Simulation summary

A sheet of BSe (two layers, turned 180°, Se over a hollow) was studied in HSE06+D3, where its a-axis length equals 3.219 angstrom, its mean distance to the closest neighbouring atom equals 1.894 angstrom and its thickness excluding van der Waals radii equals 10.95 angstrom.
Within DFT (r2SCAN), Ag2In (space group Cmcm) is found to have an a-axis length of 9.009 angstrom, a b of 5.239 angstrom, a c lattice constant of 4.811 angstrom, a ρ of 9.669 g/cm^3, a mean distance to the closest neighbouring atom of 2.926 angstrom and a mean interatomic distance between indium and its 12 nearest neighbouring atoms of 3.008 angstrom.
Within DFT (r2SCAN), Al₃CuRu₂ (space group Cmmm) is found to have an a-axis length of 4.128 angstrom, a b of 12.50 angstrom, a c lattice constant of 3.049 angstrom, a ρ of 7.316 g/cm^3, a mean distance to the closest neighbouring atom of 2.538 angstrom and a mean interatomic distance between ruthenium and its 14 nearest neighbouring atoms of 2.747 angstrom.
In the lab, AgTi (P4/nmm) shows a = 2.903 Å. γ-CuTi-type AgTi was studied in DFT (r2SCAN), where its a-axis length equals 2.901 angstrom, its c lattice constant equals 8.146 angstrom, its ρ equals 7.543 g/cm^3, its mean distance to the closest neighbouring atom equals 2.846 angstrom and its mean interatomic distance between titanium and its 12 nearest neighbouring atoms equals 2.874 angstrom.
FeMnMo₂V₄ (space group Pmm2) was studied in DFT-PBEsol, where its a-axis length equals 2.943 angstrom, its b equals 4.161 angstrom, its c lattice constant equals 8.319 angstrom, its ρ equals 8.255 g/cm^3, its mean distance to the closest neighbouring atom equals 2.482 angstrom and its mean interatomic distance between molybdenum and its 14 nearest neighbouring atoms equals 2.750 angstrom.
Within r²SCAN+D3(BJ), SeTe₃TiZr (space group Pm) is found to have an a-axis length of 6.570 angstrom, a b of 3.819 angstrom, a c lattice constant of 6.630 angstrom, a ρ of 5.997 g/cm^3, a mean distance to the closest neighbouring atom of 2.698 angstrom and a lattice parameter β (conventional cell) of 90.01 °.
Ge₂MoNi₂Pd (space group P4mm) was studied in DFT (r2SCAN), where its a-axis length equals 3.609 angstrom, its c lattice constant equals 6.246 angstrom, its ρ equals 9.492 g/cm^3, its mean distance to the closest neighbouring atom equals 2.424 angstrom and its mean interatomic distance between nickel and its 12 nearest neighbouring atoms equals 2.588 angstrom.
A sheet of PbZnSeTe (two layers, parallel, Se over Zn) was studied in HSE06+D3, where its a-axis length equals 4.268 angstrom, its mean distance to the closest neighbouring atom equals 2.683 angstrom, its thickness excluding van der Waals radii equals 13.31 angstrom and its interlayer separation d (center to center) equals 8.331 angstrom.
CsAuTe (space group Cmcm) was studied in hybrid DFT (HSE06), where its a-axis length equals 7.740 angstrom, its b equals 8.946 angstrom, its c lattice constant equals 7.768 angstrom, its ρ equals 5.649 g/cm^3, its mean distance to the closest neighbouring atom equals 2.970 angstrom and its mean interatomic distance between tellurium and its 2 nearest neighbouring atoms equals 2.594 angstrom.
Within DFT (r2SCAN), ScAlSb2 (space group P63mc) is found to have an a-axis length of 4.258 angstrom, a c lattice constant of 14.40 angstrom, a ρ of 4.632 g/cm^3, a mean distance to the closest neighbouring atom of 2.691 angstrom and a mean interatomic distance between scandium and its 6 nearest neighbouring atoms of 3.014 angstrom.
Experiment gives PtAl2 (Fm-3m) a = 5.923 Å (polycrystal, XRD) and a density of 7.963 g/cm³ (X-ray). CaF2-type platinum dialuminide was studied in DFT (r2SCAN), where its a-axis length equals 5.901 angstrom, its ρ equals 8.050 g/cm^3, its mean distance to the closest neighbouring atom equals 2.555 angstrom and its mean interatomic distance between platinum and its 8 nearest neighbouring atoms equals 2.555 angstrom.